* NiCu3Al3 (R3m): PBEsol atomic volume 12.7 Å³/atom
* trigonal NbHf₄TiC₆ (#156), P_{C} defect (site 1 of 6), 1 in 24: r2SCAN lattice constant a 3.248 Å, unit-cell parameter c 15.89 Å, ⟨d_NN⟩ (dopant site, 6-fold coordination) 2.436 Å, ΔV_atom/V_atom 1.777 %
* Au3Sn4 (C2/m), (100) surface, 3.8 Å film: PBEsol D(E) averaged from about 0.2 eV below to about 0.2 eV above E_F 0.652 states/eV per atom
* zircon-type VLuO₄ (#141), Al_{V} defect, 1 in 6: r2SCAN cell spin magnetic moment 2 Bohr magnetons, largest on-site spin moment 0.362 Bohr magnetons
* rhombohedral Sn₄SbP₂ (#166): SG4 D(E) averaged from about 0.2 eV below to about 0.2 eV above E_F 0.374 states/eV per atom
* tetragonal Ir₂DySi₂(100) surface (#139), 8.1 Å film: PET-OMat-S (machine-learned potential) γ_surf 1.98 J m-2
* monoclinic Sc₃SiSe₂(010) surface (#15), 5.7 Å film: r2SCAN γ_surf 1.59 J m-2
* tetragonal Ni₄La₂GeP₃ (#115), Si_{Ge} defect, 1 in 4: HSE06 substitution energy E_sub -0.33 eV
* tetragonal CuAuZr(100) surface (#107), 5.1 Å film: r2SCAN calculated energy band gap 0.00 eV
* monoclinic Al₄Ga₃BN₈ (#8), Pb_{Ga} defect (site 2 of 2), 1 in 12: SevenNet-l3i5 (machine-learned potential) substitution energy E_sub 4.36 eV
* tetragonal Rh₄WMg₃ (#139): SOGGA calculated energy band gap 0.00 eV
* trigonal FeBaO₆I(112̄0) surface (#149), 7.9 Å film: HSE06 (remark: not the ground state) γ_surf 1.26 J m-2
* NiPd, (112̄0)-oriented film, about 8 Å thick, with Ru for the outermost Pd: r2SCAN net magnetization 0.97 μB/atom
* orthorhombic BaSi(010) surface (#62), 10.2 Å film: PBEsol D(E) averaged from about 0.2 eV below to about 0.2 eV above E_F 0.880 states/eV per atom
* monoclinic SnCuPd₄(100) surface (#12), 9.0 Å film: r²SCAN+SOC (remark: doubtful) D(E) averaged from about 0.2 eV below to about 0.2 eV above E_F 0.370 states/eV per atom
* monoclinic Mo₃TaSe₄Te₄ (#8), neutral Oᵢ defect, 24-atom cell, from the pure elements: r2SCAN (remark: doubtful: it includes the strain energy of another functional's geometry) E_f -1.17 eV
* rhombohedral CdPb₄S₃Se₂(112̄0) surface (#160), 8.3 Å film: HISS ionisation energy 5.46 eV
* Ag2HgI4 (I-4), neutral I vacancy, 35-atom cell: LDA calculated largest energy gap near the Fermi level 0.874 eV, calculated HOMO-LUMO gap 0.000 eV; vs experimental value: Ag2HgI4 (I-4): band gap 2.45 eV (nanostructure, diffuse reflectance)
* tetragonal CuPt₆Sb (#123), Co_{Pt} defect (next to 4 Cu and 8 Pt), 1 in 24: HSE06 (remark: doubtful: it includes the strain energy of another functional's geometry) substitution energy E_sub -0.88 eV
* hexagonal Al₃NiNb₂ (#194): HSE06 calculated energy band gap 0.00 eV
* rhombohedral Ni₂FeMn(112̄0) surface (#160), 7.3 Å film: HSE06 (remark: doubtful: the result may owe much to the strain of another method's geometry) net magnetization 2.11 μB/atom
* Mg2PdBi (P4/mmm), Zn substituting for Mg, 1 in 16: r2SCAN D(E) averaged from about 0.4 eV below to about 0.4 eV above E_F 0.333 states/eV per atom
* orthorhombic Ag₂ClF₂(001) surface (#70), 7.1 Å film: optB88-vdW γ_surf 0.40 J m-2
* monoclinic SnGeS₂Se₂ (#11), two-dimensional structure, 3 layers: HISS calculated lowest direct bandgap 1.342 eV, harmonic mean of the directional hole effective masses 0.427 m₀
* GaAl2B2N5 (Imm2), (010) surface, 14.3 Å film: HSE06 ionisation energy 4.76 eV
* trigonal LiRbTeCl₆(112̄0) surface (#149), 9.9 Å film: HSE12s E_vac − E_CBM 4.30 eV
* orthorhombic TlLu₂F₇(100) surface (#65), 3.4 Å film: PBEsol calculated lowest direct bandgap 5.328 eV
* monoclinic Al₆Ni₂Pt₃Co (#12), Ge_{Al} defect (next to 2 Co, 2 Ni and 4 Pt), 1 in 12: HSE06 (remark: not the ground state) D(E) averaged from about 0.4 eV below to about 0.4 eV above E_F 0.248 states/eV per atom, spin polarization ratio near the Fermi energy -0.85 %, cell spin magnetic moment 3.53 Bohr magnetons, largest on-site spin moment 1.753 Bohr magnetons
* tetragonal Al₄Zn₃Ba (#123), Sn_{Al} defect, 1 in 16: r2SCAN D(E) averaged from about 0.4 eV below to about 0.4 eV above E_F 0.308 states/eV per atom
* Heusler GaFe₂Ti, neutral Va_{Ga} defect, 32-atom cell: r²SCAN+rVV10 (remark: doubtful) D(E) averaged from about 0.4 eV below to about 0.4 eV above E_F 0.666 states/eV per atom, spin polarization ratio near the Fermi energy -20.68 %, cell spin magnetic moment 28.84 Bohr magnetons, largest on-site spin moment 2.753 Bohr magnetons
* tetragonal Hg₄CdSe₂Te₃(100) surface (#119), 4.5 Å film: HSEsol ionisation energy 5.68 eV
* monoclinic ordered HfS₁.₅Se₀.₅ (#11), two-dimensional structure, 1 layer: rVV10 cleavage energy 0.36 J m-2